Computed values

Q: What does PBEsol give for Y3Rh2Pt in P4/mmm?
A: The V/N is 19.8 Å³ per atom.

Q: What does LDA+U give for perovskite RbUO3?
A: The V/N is 16.2 Å³ per atom.
Measurements on it find a volume of 16.15 Å³/atom (diffraction).

Q: What does r²SCAN give for rhombohedral CsNaO8BrCl in R3m, no. 160?
A: The V/N is 16.1 Å³ per atom.

Task: estimate the rev-vdW-DF2 result for B2 PdAl (-1% uniaxial strain along [111]).
Answer: V/N 14.3 Å³ per atom

Q: What does EAM (force field) give for Al2Cu in I41/amd?
A: The V/N is 14.8 Å³ per atom.
When Al2Cu (I4/mcm) is measured, the volume is 14.96 Å³/atom (diffraction).

Q: What does MACE-MPA-0 (machine-learned potential) give for hexagonal Hf6CoSe2 in P-62m, no. 189?
A: The V/N is 18.9 Å³ per atom.

Task: estimate the PET-OMAD-S (machine-learned potential) result for tetragonal CuInSn in P4/nmm, no. 129.
Answer: V/N 21.0 Å³ per atom

Q: What does PBEsol give for trigonal Hf2Co3Zn in P-3m1, no. 164?
A: The V/N is 13.7 Å³ per atom.

Q: What does rigid-ion Morse (force field) give for BaSrO2 in P-6m2?
A: The V/N is 18.9 Å³ per atom.

Q: What does r²SCAN+D3(BJ) give for triclinic C9H4Cl3IO in P-1, no. 2 (at 1.5 GPa)?
A: The V/N is 13.5 Å³ per atom.
In the lab, C9H4Cl3IO (P-1) at ambient pressure shows a volume of 15.76 Å³/atom (296 K, diffraction).

Q: What does MACE-MPA-0 (machine-learned potential) give for tetragonal Fe3CoAl4 in P4/mmm, no. 123?
A: The V/N is 11.6 Å³ per atom.

Task: estimate the PBEsol result for monoclinic ScV2O6 in C2/m, no. 12.
Answer: V/N 13.5 Å³ per atom

Q: What does PBEsol give for cubic Ag in Fm-3m, no. 225 (+1.5% biaxial strain in the (111) plane) (remark: doubtful: the k-mesh, or the interpolation on it, may be too coarse)?
A: The V/N is 16.9 Å³ per atom.
As measured, unstrained Ag (Fm-3m) has a volume of 17.05 Å³/atom (293 K, diffraction).

Q: What does PBEsol give for Zr12AlGaO2 in R-3?
A: The V/N is 19.1 Å³ per atom.

Task: estimate the PBEsol result for antifluorite K2ReCl6 (remark: not the ground state).
Answer: V/N 25.9 Å³ per atom
As measured, it has a volume of 26.64 Å³/atom (diffraction).

Q: What does SevenNet-0 (machine-learned potential) give for monoclinic NaSbS2 (started as P-1)?
A: The V/N is 25.1 Å³ per atom.
In experiments on NaSbS2 (P-1), the volume is 23.95 Å³/atom (diffraction).

Q: What does PBEsol give for hexagonal MnMoP2 in P63/mmc, no. 194?
A: The V/N is 13.1 Å³ per atom.

Q: What does PET-MAD-S 1.6+D3(BJ) (machine-learned potential) give for triclinic C10H6Cl2N2S2 in P-1, no. 2?
A: The V/N is 12.5 Å³ per atom.
Experiment gives it a volume of 12.72 Å³/atom (153 K, diffraction).

Q: What does LDA give for TiAgAl3 in P3m1?
A: The V/N is 17.3 Å³ per atom.

Task: estimate the LDA result for tetragonal BeMgO2 in I-42d, no. 122.
Answer: V/N 8.7 Å³ per atom

Q: What does rev-vdW-DF2 give for H2ZnF4 in C2/m?
A: The V/N is 9.4 Å³ per atom.

Q: What does LDA give for rhombohedral CBrAs in R3m, no. 160 (-0.5% biaxial strain in the (0001) plane)?
A: The V/N is 24.7 Å³ per atom.

Task: estimate the rigid-ion Morse (force field) result for cubic Sc2Ti2O7 in Fd-3m, no. 227 (at 4 GPa).
Answer: V/N 10.9 Å³ per atom

Task: estimate the PET-OMAD-S (machine-learned potential) result for rhombohedral Pb2STe in R-3m, no. 166 (R-3m order with 25% unlike pairs).
Answer: V/N 29.4 Å³ per atom

Q: What does HSE06+D3 give for monoclinic C2H6Zn in P21/c, no. 14?
A: The V/N is 10.0 Å³ per atom.
Measurements on C2H6Zn (P21/c) find a volume of 10.61 Å³/atom (150 K, diffraction).

Task: estimate the MACE-MPA-0 (machine-learned potential) result for monoclinic Sc2Mn2Ga2C in C2/m, no. 12.
Answer: V/N 14.7 Å³ per atom

Q: What does WC give for tetragonal La2MoO6 in I-42m, no. 121?
A: The V/N is 16.2 Å³ per atom.
In the lab, it shows a volume of 14.85 Å³/atom (diffraction).

Task: estimate the r²SCAN result for tetragonal CuGa2PSe2 in I-4m2, no. 119.
Answer: V/N 21.3 Å³ per atom

Task: estimate the PBEsol result for orthorhombic La2NiAuGe4 in Amm2, no. 38.
Answer: V/N 20.2 Å³ per atom

Task: estimate the PBEsol result for monoclinic Zr4Pt4SiGe3 in Pm, no. 6.
Answer: V/N 16.6 Å³ per atom

Q: What does PBEsol give for cubic MoPt3 in Pm-3m, no. 221 (-1.5% biaxial strain in the (001) plane)?
A: The V/N is 14.9 Å³ per atom.

Q: What does PBEsol give for monoclinic FeIr4 in C2/m, no. 12?
A: The V/N is 13.5 Å³ per atom.